## SrCu4Ag (F-43m)
DFT-r2SCAN results
enthalpy of formation: 0.0 eV atom⁻¹

## Be1 Cd4 Se5 (I-4, tetragonal)
DFT-PBEsol results
θ_D from elastic constants: 215.2 K

## VCu2 (P6/mmm)
PBEsol+DMFT results
calculated bandgap: 0.0 eV

## Cs3 S4 Ta1 (I-43m, cubic), on the lattice of Tl3TaS4
DFT (LDA) results
min. optical phonon freq. at Γ (imag. as negative): 38.59 cm⁻¹

## Ba1 C2 N2 Se2 (C2/c, monoclinic)
GW (G₀W₀@r²SCAN) results
calculated bandgap: 5.9 eV

## In1 S2 Sc1 (P63/mmc, hexagonal)
PET-OMAD-S (machine-learned potential) results
single-crystal elastic constant C44: 28.18 GPa
Voigt-Reuss-Hill Poisson ratio ν_VRH: 0.256
polycrystalline longitudinal elastic wave velocity v_l: 4.642 km s⁻¹
transverse sound velocity v_t of the polycrystalline aggregate: 2.658 km s⁻¹
θ_D from elastic constants: 316.4 K

## Co1 Fe1 Sc1 Zr1 (P4mm, tetragonal)
AM05 results
atomic volume: 15 Å^3/atom

## Li3PO4 (P-43m)
DFT (LDA) results
enthalpy of formation: -2.5 eV atom⁻¹
measured: Li3PO4 (Pmn21): formation enthalpy -2096 kJ/mol, or -2.715 eV/atom (powder, 298.15 K, evaluated thermochemical data)